{"formula": "CoNiTe2", "sg": "P-3m1, No. 164", "case": "-1% uniaxial strain along [0001]", "xc": "DFT-PBE", "DOS near EF (about ±0.2 eV) [states/eV per atom]": 0.776, "Fermi-surface average of vF [10⁵ m/s]": 3.387, "strain energy Es [meV per atom]": 0.652, "uniaxial stress σ (positive in tension) [GPa]": -1.233}
{"formula": "Cd3Ge2Pt3", "sg": "Pmm2, No. 25", "case": "on the lattice of Pt3Cd3In2", "xc": "DFT-PBEsol", "remark": "doubtful", "DOS near EF (about ±0.2 eV) [states/eV per atom]": 0.480}
{"formula": "PbSeSnTe", "sg": "P4/mmm, No. 123", "case": "+1% uniaxial strain along [110]", "xc": "DFT (LDA)", "strain energy Es [meV per atom]": 1.159, "uniaxial stress σ (positive in tension) [GPa]": 1.365}
{"formula": "VTiGe2", "sg": "P-6m2", "xc": "DFT (LDA)", "density ρ [g/cc]": 7.010, "mean nearest-neighbour (NN) spacing [Å]": 2.589, "a-axis lattice constant [Å]": 2.871, "c-axis length [Å]": 8.098, "avg. NN distance at the V site (12 neighbors) [Å]": 2.716}
{"formula": "HoB2", "sg": "P6/mmm", "case": "+1% biaxial strain in the (0001) plane", "xc": "DFT (LDA)", "remark": "doubtful", "DOS near EF (about ±0.2 eV) [states/eV per atom]": 4.492, "spin polarization near the Fermi level [%]": -93.09}
{"formula": "GeSnTe4", "case": "two-dimensional (2D) nanosheet", "xc": "WC", "DOS near EF (about ±0.2 eV) [states/eV per atom]": 0.632}
{"formula": "HfZr4V2N7", "sg": "Cm", "case": "-1% biaxial strain in the (001) plane", "xc": "PET-MAD-S 1.6 (machine-learned potential)", "cell volume per atom [Å³/atom]": 11}
{"formula": "Si4Sn", "sg": "Cm, No. 8", "case": "-1.2% biaxial strain in the (001) plane", "xc": "DFT-PBEsol", "cell volume per atom [Å³/atom]": 22}
{"formula": "NbSi8Ti2Zr", "sg": "Pm, No. 6", "case": "-1% uniaxial strain along [100]", "xc": "DFT-r2SCAN", "DOS near EF (about ±0.4 eV) [states/eV per atom]": 0.321, "strain energy Es [meV per atom]": 1.020, "uniaxial stress σ (positive in tension) [GPa]": -2.226}
{"formula": "gallium monoarsenide", "sg": "P6_3/mmc, No. 194", "xc": "DFT-PBEsol", "DOS near EF (about ±0.2 eV) [states/eV per atom]": 0.416, "Fermi-surface average of vF [10⁵ m/s]": 8.950}
{"formula": "tantalum(IV) oxide", "sg": "I4_1/amd, No. 141", "case": "at 6 GPa", "xc": "DFT-PBEsol", "cell volume per atom [Å³/atom]": 11, "lab value": "TaO2 (I41/a) at ambient pressure: volume = 11.31 Å³/atom (diffraction)"}
{"formula": "AlBIn6N8", "sg": "P-42m, No. 111", "xc": "DFT (LDA)", "remark": "doubtful: it includes the strain energy of another functional's geometry", "ΔEf [eV atom⁻¹]": -0.6}
{"formula": "C6Fe2La3Ru6", "sg": "Fmmm, No. 69", "xc": "DFT-PBE", "ΔEf [eV atom⁻¹]": -0.1}
{"formula": "Cr4CuFeS8", "sg": "F-43m, No. 216", "xc": "revPBE", "magnetization M [μ_B/atom]": 0.5, "lab value": "Fe0.5Cu0.5Cr2S4 (alloy, F-43m): saturation moment per atom = 0.4571 μB (4 K, SQUID magnetometry)"}
{"formula": "CdSSeZn", "sg": "P3m1, No. 156", "case": "+0.75% biaxial strain in the (0001) plane", "xc": "DFT-PBEsol", "electron effective mass m* [m₀]": 0.10}
{"formula": "GeSi2", "sg": "C2/m, No. 12", "case": "+2.4% uniaxial strain along [100]", "xc": "optB86b-vdW", "strain energy Es [meV per atom]": 5.819, "uniaxial stress σ (positive in tension) [GPa]": 3.651}
{"formula": "BiO6Pb2Ta", "sg": "Amm2, No. 38", "case": "-1.5% biaxial strain in the (001) plane", "xc": "PET-OMat-S (machine-learned potential)", "strain energy Es [meV per atom]": 2.631, "mean in-plane stress σ∥ (positive = tensile) [GPa]": -1.601}
{"formula": "Al2GaInS6", "sg": "P-3m1, No. 164", "xc": "DFT-PBEsol", "density ρ [g/cc]": 3.647, "mean nearest-neighbour (NN) spacing [Å]": 2.396, "a-axis lattice constant [Å]": 3.879, "c-axis length [Å]": 15.05, "avg. 1NN shell distance (S site) [Å]": 2.412}
{"formula": "Mg3ZnO4", "sg": "Pm-3m", "case": "+2.4% uniaxial strain along [111]", "xc": "DFT-PBEsol", "calculated minimum direct energy gap [eV]": 3.140}
{"formula": "B2CS", "sg": "R3m", "xc": "DFT-PBEsol", "ΔEf [eV atom⁻¹]": -0.1}
{"formula": "O6PbSrTi2", "sg": "P4/mmm, No. 123", "case": "+1.5% biaxial strain in the (001) plane", "xc": "revTPSS", "remark": "doubtful: the result may have an error that comes from the set-up or the analysis", "electron effective mass m* [m₀]": 0.65}
{"formula": "Si2Sn", "sg": "Fm-3m, No. 225", "xc": "PBEsol+SOC", "Fermi-level density of states [states/eV per atom]": 0.638}
{"formula": "Cd2Mg2SeTe3", "sg": "Fmm2, No. 42", "case": "+2.4% biaxial strain in the (001) plane, other dimensions held", "xc": "DFT-PBEsol", "remark": "without LO-TO splitting", "highest Γ-point phonon frequency [cm^-1]": 250}
{"formula": "BiFW", "sg": "P-6m2, No. 187", "case": "at 1 GPa", "xc": "LDA (VWN)", "DOS near EF (about ±0.2 eV) [states/eV per atom]": 1.179}